rhombohedral TaLaBa2O6 [R-3, #148], Ce on the Ba site, 12.5% Ce doping / r2SCAN / calculated largest E_g near the Fermi energy 3.868 eV / calculated energy of the lowest unoccupied state relative to the highest occupied state 0.000 eV
tetragonal Bi2OS2 [P4/nmm, #129] / HSE06+D3 (remark: doubtful: differences from other cells or methods may come from unequal k-meshes, smearings or other settings) / calculated largest E_g near the Fermi energy 1.292 eV / calculated energy of the lowest unoccupied state relative to the highest occupied state 1.292 eV; vs experimental value: band gap = 0.99 eV (tetragonal layered, CeOBiS2 type, powder, diffuse reflectance)
monoclinic AlGaSc2N4 [Pm, #6], neutral N vacancy (next to 1 Al, 2 Ga and 1 Sc), 32-atom supercell / HSE06 / calculated largest E_g near the Fermi energy 1.410 eV / calculated energy of the lowest unoccupied state relative to the highest occupied state 0.400 eV / net spin magnetisation per cell 1 μB / largest local magnetic moment (spin contribution) 0.092 μB
tetragonal Ga2Se2Te [I41md, #109], Pd on the Ga site, substituted fraction x = 1/12 / HSE06 / calculated largest E_g near the Fermi energy 1.276 eV / calculated energy of the lowest unoccupied state relative to the highest occupied state 0.545 eV / net spin magnetisation per cell 1 μB / largest local magnetic moment (spin contribution) 0.335 μB
stannite ZnCu2GeS4 [I-42m, #121], Sc on the Cu site, substituted fraction x = 1/8 / HSE06 / calculated largest E_g near the Fermi energy 1.103 eV / calculated energy of the lowest unoccupied state relative to the highest occupied state 0.000 eV; vs experimental value: undoped ZnCu2GeS4 (stannite, I-42m): band gap = 2.25 eV (300 K, direct)
trigonal AlInCaF6 [P312, #149] / PBEsol / calculated largest E_g near the Fermi energy 4.137 eV / calculated energy of the lowest unoccupied state relative to the highest occupied state 4.137 eV
tetragonal CuBS2 [I-42d, #122] / HSE06 / calculated largest E_g near the Fermi energy 2.745 eV / calculated energy of the lowest unoccupied state relative to the highest occupied state 2.745 eV; vs experimental value: band gap = 3.61 eV (powder, UV-Vis diffuse reflectance)
UBi2O6 [P-3m1], Pb substituting for Bi, 1 in 8 / DD-RSH-CAM (remark: doubtful) / calculated largest E_g near the Fermi energy 1.457 eV